DFT results

Ba₂SrNdRu₂Ta₂O₁₂ [P4₂/nnm, tetragonal] by DFT-r2SCAN → mass density 8.07 g/cm^3, electronic DOS g(E_F) 0.265 per eV per atom
Ca₂Fe₂N₃ [C2/m, monoclinic] by DFT-r2SCAN → shear modulus G 56 GPa, Young's modulus 144 GPa
Y3RhC4 [C2/m] by r²SCAN+rVV10 → shear modulus G 43 GPa, Young's modulus 116 GPa
double perovskite Ba₂MgWO₆ [Fm-3m, cubic] by DFT-r2SCAN (remark: without LO-TO splitting) → highest-frequency Γ mode without LO–TO splitting 810 1/cm [experimental value: highest zone-centre phonon = 812 cm⁻¹ (powder, Raman)]
NiP3 [Im-3] by the RPA on formation and cohesion (on r²SCAN's orbitals) → random-phase-approximation (RPA) formation energy -0.27 eV/atom, cohesive energy E_coh from ACFDT-RPA 3.84 eV/atom [experimental value: formation enthalpy = -48 kcal/mol (298 K)]
V₇S₁₃ [P1, triclinic] by DFT-r2SCAN → shear modulus G 34 GPa, Young's modulus 81 GPa
Na₅TlO₄ [Pbca, orthorhombic] by DD-r²SCANH with spin-orbit coupling → difference between the lowest direct and fundamental band gaps (E_dir − E_g) in DD-r2SCANH 0.00 eV
Tl₂W₃O₁₂ [C2/c, monoclinic] by r²SCAN+U → mass density 8.32 g/cm^3, signed distance to the hull of all other phases (positive above) 64 meV/atom
TaV₂C₂As₂ [P-3m1, trigonal] by DFT-PBEsol → mass density 8.52 g/cm^3, signed distance to the hull of all other phases (positive above) 125 meV/atom, electronic DOS g(E_F) 0.56 per eV per atom
TaCr₂ [Fd-3m, cubic] by DFT-r2SCAN → bulk modulus K 260 GPa
K2NiF4-type Sr₂SnO₄ [I4/mmm, tetragonal], potassium replacing strontium by the study of a defect (r²SCAN, against HSE06's band edges, with one trapped carrier's self-interaction removed) → energy of formation of the defect with the Fermi energy at the gap centre, in the growth limit that favours it -0.10 eV
DyAg₃Te₃ [R-3, rhombohedral] by r²SCAN+rVV10 → energy separation to the next conduction band at the CBM 0.67 eV, minimum energy spacing between the highest and second-highest valence bands near the band edge 0.00 eV, smallest principal effective mass of holes 0.35 m_0, highest hole effective mass in any crystal direction 0.72 m_0, energy separation between the VBM and the opposite-spin valence band edge 0.00 eV, separation ΔE between the top valence band and the next lower band at the hole band edge 0.00 eV
antifluorite Mg₂Ge [Fm-3m, cubic] by DFT-r2SCAN → mean atomic volume 21.5 Å3/atom
YHfIr₂ [Fm-3m, cubic], (331) slab by DFT-r2SCAN → electron work function 3.45 eV
TiPtSi [F-43m, cubic] by DFT-r2SCAN → mean surface energy of the equilibrium morphology 1.99 J/m², area fraction of the dominant facet family in the Wulff shape 77 %, particle flatness (Wulff model) 1, elongation ratio of the Wulff shape 1, equilibrium morphology sphericity 0.92, formation energy of a 5 nm nanoparticle -0.783 eV/atom
HfSn2O6 [Pmma] by DFT-HSE06 → calculated minimum direct band gap 3.14 eV, calculated band gap in the presence of spin-orbit coupling 3.14 eV
Sr₅Ir₄As₄Br₂F₄ [I4mm, tetragonal] by r²SCAN+rVV10 → magnetic moment 0.00 μ_B/atom
Ta₄Ru₂Rh₇Pt₇ [P4/mmm, tetragonal] by DFT-r2SCAN → shear modulus G 142 GPa, Young's modulus 365 GPa
Na [P42/mnm], (111) surface by DFT-r2SCAN → E_surf 0.24 J/m² [experimental value: Na (bcc, Im-3m): mean surface energy = 0.273 J/m² (polycrystal, ultrasonic measurement)]
Li2TbYTe4 [P2/m] by r²SCAN+rVV10 → formation energy -1.50 eV/atom
Ti₈Ga₂C₄Sb₃ [R3m, rhombohedral], (0001) slab by DFT-r2SCAN → E_surf 0.05 J/m²
wurtsalt ZnZrN₂ [P3m1, trigonal] by DFT-r2SCAN → bulk modulus K 193 GPa
InRe₃N₆ [I4₁/amd, tetragonal] by DFT-r2SCAN → magnetic moment 0.00 μ_B/atom
Ti₆NbV₇S₂₆ [P-3, trigonal], (0001) slab by DFT-r2SCAN (remark: on the Nb side of (0001), next to Nb) → E_a(H₂* dissociation, r2SCAN) 0.45 eV, dissociative chemisorption energy of H₂ with fragments on neighbouring sites at the r²SCAN level 0.00 eV
ZnAlSbTe [Pmn2₁, orthorhombic] by DFT-r2SCAN → magnetic moment 0.00 μ_B/atom
SrMn₃InAl₇Te₁₆ [P1, triclinic] by DFT-HSE06 (remark: the magnetic order is undecided) → maximum local magnetic moment 4.54 μ_B, saturation magnetisation μ_0M_s 0.06 T, magnetic energy difference ΔE = E_other − E_FM (lowest-energy other order) -2 meV per magnetic atom
Cd₃In₃As₂PSe₃ [P3m1, trigonal] by DFT-r2SCAN → formation energy -0.56 eV/atom
LiAg₂SbS₄ [I-4, tetragonal] by r²SCAN+rVV10 → magnetic moment 0.00 μ_B/atom
LiFe3Rh4 [Im-3m], neutral Fe vacancy by DFT-r2SCAN → ΔM_tot per vacancy -3.9 μ_B
Na₄P₂Se₆ [P-1, triclinic] by r²SCAN+rVV10 → shear modulus G 8 GPa, Young's modulus 21 GPa
KGaGeSe₄ [I-4, tetragonal] by r²SCAN+rVV10 → mean atomic volume 28.9 Å3/atom
La2O3 [P42/nmc] by DFT-r2SCAN → shear modulus G 31 GPa, Young's modulus 86 GPa